Simulation summary

Q: What does r²SCAN+rVV10 give for BiThTe (space group P4/nmm, no. 129)?
A: The volume is 31.2 Å³/atom.

Task: estimate the DFT-r2SCAN result for Sc$_{4}$SeS$_{2}$ (space group R$\bar{3}$m, no. 166).
Answer: volume 19.8 Å³/atom

Q: What does HSEsol give for Ba$_{4}$In$_{2}$Te$_{2}$S$_{5}$ (space group P4/mbm, no. 127)?
A: The volume is 29.0 Å³/atom.

Q: What does r²SCAN+D4 give for CdS$_{2}$O$_{3}$·2H$_{2}$O (space group P2$_{1}$/c, no. 14)?
A: The volume is 11.4 Å³/atom.
As measured, it has a volume of 11.69 Å³/atom (293 K, diffraction).

Q: What does DFT-r2SCAN give for Ti$_{3}$Pb (space group P6$_{3}$/mmc, no. 194)?
A: The volume is 19.0 Å³/atom.

Q: What does r²SCAN+rVV10 give for NaNdBr₄ (space group P2/c)?
A: The volume is 33.0 Å³/atom.

Q: What does DFT-r2SCAN give for Nb$_{3}$Se$_{4}$ (space group P6$_{3}$/m, no. 176)?
A: The volume is 22.0 Å³/atom.
When Nb3Se4 (P63/m) is measured, the volume is 21.48 Å³/atom (diffraction).

Q: What does DFT-HSE06 give for In$_{6}$TeO$_{12}$ (space group R$\bar{3}$, no. 148)?
A: The volume is 12.3 Å³/atom.

Task: estimate the DFT-r2SCAN result for CuAl2-type Ta$_{2}$Ni.
Answer: volume 15.4 Å³/atom
Experiment gives it a volume of 15.55 Å³/atom (diffraction).

Q: What does DFT-r2SCAN give for AgZn$_{3}$ (space group P6$_{3}$/mmc, no. 194)?
A: The volume is 14.8 Å³/atom.

Task: estimate the r²SCANh result for SrZrSe$_{3}$ (space group Pnma, no. 62).
Answer: volume 26.2 Å³/atom

Q: What does DFT-r2SCAN give for NiCuAl (space group Cmcm, no. 63)?
A: The volume is 11.7 Å³/atom.

Q: What does r²SCAN+U give for ilmenite-type CaPbO$_{3}$ (space group R$\bar{3}$, no. 148)?
A: The volume is 14.5 Å³/atom.

Q: What does r²SCAN+rVV10 give for Be2Si2Sb3P (space group C2)?
A: The volume is 22.2 Å³/atom.

Q: What does DFT-HSE06 give for CsNa2BN2 (space group I4/mmm)?
A: The volume is 16.7 Å³/atom.

Q: What does DFT-r2SCAN give for Tl$_{2}$TiS$_{4}$ (space group Pbca, no. 61)?
A: The volume is 24.8 Å³/atom.